First-principles data

compound	symmetry	method	volume [Å³/atom]	measured
gallium tin ruthenium fluoride Ga7Sn8RuF40	P-1, No. 2	DFT-r2SCAN	14.0	-
bismuth niobium oxide BiNbO4	Cmc2_1, No. 36	DFT-r2SCAN	13.9	BiNbO4 (P-1): volume 13.55 Å³/atom (diffraction)